When a neutral native tin interstitial in trigonal Pt₂S₁₀Sn₃ (No. 164) (supercell of 45 atoms) is calculated with rev-vdW-DF2, the maximum local spin moment is 0.000 μ_B.

In experiments on Gd2Ti2O7 (Fd-3m), the ordered moment is 1.9 μB (pyrochlore, for Gd, 0.25 K, less ordered Gd sublattice (1/4 of sites), 4-k model, neutron diffraction). When gadolinium titanate pyrochlore is calculated with SCAN+rVV10, the maximum local spin moment is 6.825 μ_B.

We ran HISS on tetragonal MnPd₁₄W (No. 123) and found that its maximum local spin moment is 4.532 μ_B.

When rhombohedral O₃TiV (No. 161) is calculated with DFT (PBEsol), the maximum local spin moment is 1.327 μ_B.

In the lab, MnSb2Yb (orthorhombic Pnma) shows an ordered moment of 3.17 μB (single crystal, for Mn, single-crystal neutron diffraction). When tetragonal MnSb₂Yb (No. 129) is calculated with HSE06 hybrid DFT, the maximum local spin moment is 4.292 μ_B.

When tin replacing aluminum in beta-aluminum titanate (No. 63) (1 of 12 replaced) is calculated with AM05, the maximum local spin moment is 0.253 μ_B.

We ran DFT (PBEsol) on a (110)-oriented cubic CoMoSi surface (No. 216) (7.8 Å thick layer) and found that its maximum local spin moment is 0.000 μ_B.

We ran DFT (PBEsol) on Nd2CN2O2 (P-3m1) and found that its maximum local spin moment is 2.876 μ_B.